Q: What does MACE-MPA-0 (machine-learned potential) give for VNb2C2 (Immm) (remark: without LO-TO splitting)?
A: The highest phonon wavenumber at q = 0 (without LO–TO splitting) is 636 cm^-1.

Q: What does PET-MAD-S 1.6 (machine-learned potential) give for Au4InSn3 (Pmm2) (at the lattice parameters of Au4AgSn3) (remark: without LO-TO splitting)?
A: The highest phonon wavenumber at q = 0 (without LO–TO splitting) is 178 cm^-1.

Task: estimate the r²SCAN result for CdZnSSe (P3m1) (remark: without LO-TO splitting).
Answer: highest phonon wavenumber at q = 0 (without LO–TO splitting) 325 cm^-1

Q: What does PET-OMAD-S (machine-learned potential) give for Cd2Zn3S4Te (R3m) (remark: without LO-TO splitting)?
A: The highest phonon wavenumber at q = 0 (without LO–TO splitting) is 331 cm^-1.

Task: estimate the GGA-PBEsol result for CuAl2-type AgIn2 (under 2 GPa) (remark: without LO-TO splitting).
Answer: highest phonon wavenumber at q = 0 (without LO–TO splitting) 186 cm^-1

Q: What does Stillinger-Weber (force field) give for CdZn3Se3Te (P3m1) (remark: without LO-TO splitting)?
A: The highest phonon wavenumber at q = 0 (without LO–TO splitting) is 323 cm^-1.

Q: What does GGA-PBEsol give for La2InCuSi2 (P-6m2) (remark: without LO-TO splitting)?
A: The highest phonon wavenumber at q = 0 (without LO–TO splitting) is 376 cm^-1.

Task: estimate the GGA-PBEsol result for GaIn4As3P2 (R3m) (under 1 GPa) (remark: without LO-TO splitting).
Answer: highest phonon wavenumber at q = 0 (without LO–TO splitting) 325 cm^-1

Task: estimate the r2SCAN+D3(BJ) result for Ca2Ga2S5 (P-3m1) (remark: without LO-TO splitting).
Answer: highest phonon wavenumber at q = 0 (without LO–TO splitting) 478 cm^-1

Task: estimate the GGA-PBEsol result for zinc-blende ZnO (-2.4% axial strain along [110] at fixed cross-section) (remark: without LO-TO splitting).
Answer: highest phonon wavenumber at q = 0 (without LO–TO splitting) 410 cm^-1
In the lab, unstrained ZnO (P63mc) shows a highest zone-centre phonon of 551.7 cm⁻¹ (single crystal, 10 K, inelastic neutron scattering).

Q: What does r²SCAN give for Sr2ZrO3F2 (P4/nmm) (remark: without LO-TO splitting)?
A: The highest phonon wavenumber at q = 0 (without LO–TO splitting) is 757 cm^-1.

Q: What does GGA-PBEsol give for ScPtRh2 (P4/mmm) (under 10 GPa) (remark: without LO-TO splitting)?
A: The highest phonon wavenumber at q = 0 (without LO–TO splitting) is 269 cm^-1.

Q: What does PET-OMat-S (machine-learned potential) give for Li3ScBi2 (P-3m1) (remark: without LO-TO splitting)?
A: The highest phonon wavenumber at q = 0 (without LO–TO splitting) is 368 cm^-1.

Q: What does r2SCAN+rVV10 give for ScGeSe3 (Cmc2_1) (remark: without LO-TO splitting)?
A: The highest phonon wavenumber at q = 0 (without LO–TO splitting) is 285 cm^-1.

Task: estimate the r²SCAN result for Na2PbCdCl6 (R3) (+0.5% [1-100] uniaxial strain) (remark: without LO-TO splitting).
Answer: highest phonon wavenumber at q = 0 (without LO–TO splitting) 247 cm^-1

Q: What does PET-OMat-S (machine-learned potential) give for Hf4N (Pm-3m) (-0.75% uniaxial strain along [001]) (remark: without LO-TO splitting)?
A: The highest phonon wavenumber at q = 0 (without LO–TO splitting) is 495 cm^-1.

Task: estimate the HSE result for Zr5Ga (Cmmm) (remark: without LO-TO splitting).
Answer: highest phonon wavenumber at q = 0 (without LO–TO splitting) 193 cm^-1

Q: What does MACE-MPA-0 (machine-learned potential) give for KRb3Pd2H4 (Amm2) (-2.4% [010] uniaxial strain) (remark: without LO-TO splitting)?
A: The highest phonon wavenumber at q = 0 (without LO–TO splitting) is 1684 cm^-1.

Q: What does r²SCAN give for RbScS2 (P63/mmc) (remark: without LO-TO splitting)?
A: The highest phonon wavenumber at q = 0 (without LO–TO splitting) is 369 cm^-1.

Task: estimate the r²SCAN result for TaNbW2 (Fm-3m) (remark: without LO-TO splitting).
Answer: highest phonon wavenumber at q = 0 (without LO–TO splitting) 233 cm^-1

Task: estimate the GGA-PBEsol result for CuMoO4-III (P-1) (-4.5% biaxial strain in the (010) plane, other dimensions held) (remark: not the ground state; doubtful; without LO-TO splitting).
Answer: highest phonon wavenumber at q = 0 (without LO–TO splitting) 878 cm^-1

Task: estimate the SevenNet-l3i5 (machine-learned potential) result for Lu6TeO12 (R-3) (on the lattice of Y6TeO12) (remark: without LO-TO splitting).
Answer: highest phonon wavenumber at q = 0 (without LO–TO splitting) 635 cm^-1

Task: estimate the GGA-PBEsol result for SrBiBS4 (C2/m) ((100) in-plane biaxial strain of +1.2%) (remark: without LO-TO splitting).
Answer: highest phonon wavenumber at q = 0 (without LO–TO splitting) 886 cm^-1

Task: estimate the r²SCAN result for CdBeSe2 (I-42d) (remark: without LO-TO splitting).
Answer: highest phonon wavenumber at q = 0 (without LO–TO splitting) 489 cm^-1